Calculated properties

[rVV10] AtBr2Cl in Cmc21, no. 36: hole conductivity effective mass (directional harmonic mean) = 1.299 m_e, GH = 6.97 GPa, E_VRH = 18.51 GPa, maximum zone-centre vibrational frequency of the computational cell = 242.7 1/cm, excess enthalpy over a mechanical mixture of Cmc21 AtCl3 and Cmc21 AtBr3 = -5.046 meV per atom, ν (Hill average) = 0.328
[MGGAC] Al3AuPt2Zr3 in P31m, no. 157: DOS within ~0.4 eV of EF = 0.480 states/eV per atom
[r2SCAN-L] MoPd5 in Cmmm, no. 65, neutral Pd-site vacancy (V(Pd)) (site 2 of 3), in the molybdenum-rich limit, using a cell of 36 atoms (remark: doubtful: it includes the strain energy of another functional's geometry): energy of formation = 1.34 eV
[HISS+SOC] antiperovskite GeOSr3 in Pnma, no. 62, (100) facet, t_film = 7.1 Å: ionization potential = 2.01 eV
[SCAN+rVV10] C3Hf2Ta2 in C2/m, no. 12, (001) facet, t_film = 5.3 Å (remark: doubtful: it includes the strain energy of another functional's geometry): surface formation energy = 2.80 J/m²
[GGA-PBEsol] As4Ga5Sb in I-4m2, no. 119, (100) facet, t_film = 4.1 Å: conduction band minimum below the vacuum level = 3.87 eV
[WC] Mn5Fe in P-6m2: DOS within ~0.4 eV of EF = 1.066 states/eV per atom
[r²SCAN] CdCu2S2Se2Sn in C2, no. 5, Ga replacing Sn (Ga(Sn)), substitution level 1/4: substitution energy E_sub = -0.68 eV
[TPSS] FrK2AgAu2Bi2 in C2/m (remark: doubtful: it includes the strain energy of another functional's geometry): excess enthalpy over a mechanical mixture of R-3m FrK2Au3Bi2 and R-3m FrK2Ag3Bi2 = -6.120 meV per atom
[r²SCAN] GaHfS in P4/nmm, no. 129, neutral S-site vacancy (V(S)), relative to the pure elements, supercell of 48 atoms: energy of formation = 4.12 eV
[PET-MAD-S 1.6 (machine-learned potential)] Mo2S8VZr in Pmm2, no. 25, Te replacing S (Te(S)) (next to 2 Mo and 1 V), substitution level 1/16 (remark: doubtful: it includes the strain energy of another functional's geometry): substitution energy E_sub = 0.77 eV
[r²SCAN] Ir2Mg3Y3Zn in P31m, no. 157, Zr replacing Y (Zr(Y)), substitution level 1/9: DOS within ~0.4 eV of EF = 0.624 states/eV per atom
[GGA-PBEsol] PtRh5 in P4/mmm, no. 123, (110) facet, t_film = 7.6 Å: DOS within ~0.2 eV of EF = 1.817 states/eV per atom
[SCAN] LaRhSi3 in I4mm, no. 107, neutral La-site vacancy (V(La)), supercell of 25 atoms: DOS within ~0.4 eV of EF = 0.325 states/eV per atom
[HSE] CoRh8 in I4/mmm, no. 139, (100) facet, t_film = 8.0 Å (remark: not the ground state; doubtful): total magnetic moment per atom = 1.51 μB per atom
[SevenNet-l3i5 (machine-learned potential)] InAl4P4Sb in R3m, neutral In-on-Al antisite (site 4 of 4), 40-atom cell, from the pure elements: energy of formation = 0.69 eV
[r²SCAN] GaInPSb in Cm, no. 8, (010) facet, t_film = 8.5 Å: ionization potential = 5.12 eV
[HLE16] polonium dioxide (PoO2) in Fm-3m, no. 225, Bi replacing Po (Bi(Po)), substitution level 1/16: total spin moment per cell = 1 μB, largest local magnetic moment (spin contribution) = 0.135 μB
[HSE] Na4Se4Sn in P-421c, no. 114: calculated band gap Eg = 2.49 eV; vs experiment: Na4Se4Sn (tetragonal): band gap = 2.17 eV (single crystal)
[HSE] PtSbSr in P-6m2, no. 187: DOS within ~0.2 eV of EF = 0.407 states/eV per atom, ⟨vF⟩ = 7.568 10⁵ m/s
[WC] BaBiCuTe3 in P21/m, no. 11, (010) facet, t_film = 13.2 Å (remark: doubtful: it includes the strain energy of another functional's geometry): surface formation energy = 0.46 J/m²
[MS-B86bl] α-V2O5 in Pmmn, Br substituting for O (1-fold site), 1 in 20: total spin moment per cell = 1 μB, largest local magnetic moment (spin contribution) = 0.374 μB
[r²SCAN] Bi2SY3 in P-3m1, no. 164: formation energy from the elements = -1.46 eV per atom
[PBEsol+SOC] GeO4Si in Pmmm, no. 47, neutral Si-site vacancy (V(Si)) (site 2 of 2), supercell of 48 atoms (remark: doubtful: the moment doesn't fit the electron count, so bands are partly filled on this k-mesh): total spin moment per cell = 3.419 μB, largest local magnetic moment (spin contribution) = 0.372 μB, magnitude of the largest atomic orbital magnetic moment = 0.001 μB
[GGA-PBEsol] Ga3InN2Sb2 in C2, no. 5, Zn replacing In (Zn(In)), substitution level 1/4: DOS within ~0.4 eV of EF = 0.214 states/eV per atom
[GGA-PBEsol] PtS in P42/mmc, Sc substituting for Pt, 1 in 16: calculated largest gap near EF = 0.420 eV, calculated E_LUMO − E_HOMO = 0.000 eV; vs experiment: undoped PtS (P42/mmc): band gap = 1.4 eV (powder, diffuse reflectance)
[r²SCAN] AlInScY in F-43m, no. 216, neutral Al on the Y site (Al(Y)), supercell of 32 atoms: DOS within ~0.4 eV of EF = 0.546 states/eV per atom
[optPBE-vdW] Fe10Si, (100) film, about 10 Å thick, with Ru for the outermost Fe: calculated band gap Eg = 0.00 eV
[GGA-PBEsol] Al4CoRh3 in P4/mmm, no. 123, Zn replacing Al (Zn(Al)) (8-fold site), substitution level 1/16 (remark: doubtful): total spin moment per cell = 0.933 μB, largest local magnetic moment (spin contribution) = 0.287 μB
[GGA-PBEsol] ZrNi2Al5 in I4/mmm: DOS within ~0.4 eV of EF = 0.314 states/eV per atom
[GGA-PBEsol] CuGaMn in P-62m, no. 189, Al replacing Ga (Al(Ga)), substitution level 1/9: a = 6.978 angstrom, lattice constant c = 2.714 angstrom, mean dopant-site bond length (CN = 12) = 2.634 angstrom, ΔV_atom/V_atom = 0.010 %
[r²SCAN] L12 Pt3V, Lu replacing vanadium (Lu(V)), substitution level 1/8: a = 3.918 angstrom, mean dopant-site bond length (CN = 12) = 2.830 angstrom, ΔV_atom/V_atom = 1.482 %